DFT results

arsenopyrite-type FeSbS(010) surface, 8.8 Å film; DFT-PBEsol (remark: doubtful); WF: 4.77 eV
TiIrO4 in Cmmm, (010) surface, 6.4 Å film; DFT-PBEsol; WF: 5.94 eV
Hf2CN in R-3m, (11-20) surface, 8.1 Å film; DFT-PBEsol; WF: 3.31 eV
orthorhombic MgPb(001) surface in Pmma, 10.7 Å film; DFT-PBE; WF: 3.92 eV
monoclinic Fe$_{3}$PtNi$_{2}$(100) surface in C2/m, 15.3 Å film; DFT-PBEsol; WF: 4.31 eV
tetragonal SnCuO$_{2}$ in P4mm, 2D sheet, 1 layer; DFT (LDA) (remark: doubtful); WF: 5.18 eV
Sn3PtTe8 in P-3m1, (10-10) surface, 7.4 Å film; DFT-r2SCAN; WF: 4.95 eV
trigonal ZrSeTe in P3m1, 2D sheet, 4 layers; DFT (LDA) (remark: doubtful); WF: 5.17 eV
orthorhombic TaNbN$_{2}$(100) surface in Imm2, 4.4 Å film; DFT-PBEsol; WF: 4.06 eV
monoclinic TiMoGeSi$_{3}$(100) surface in C2, 8.3 Å film; DFT-PBE; WF: 4.47 eV
MnP-type PdSi(001) surface, 6.0 Å film; DFT (LDA); WF: 4.78 eV
rock-salt TiC in Fm-3m, (001) surface, 10.8 Å film; DFT (LDA); WF: 4.99 eV; vs experiment: work function 3.8 eV ((001) face, experiment quoted from Oshima et al.)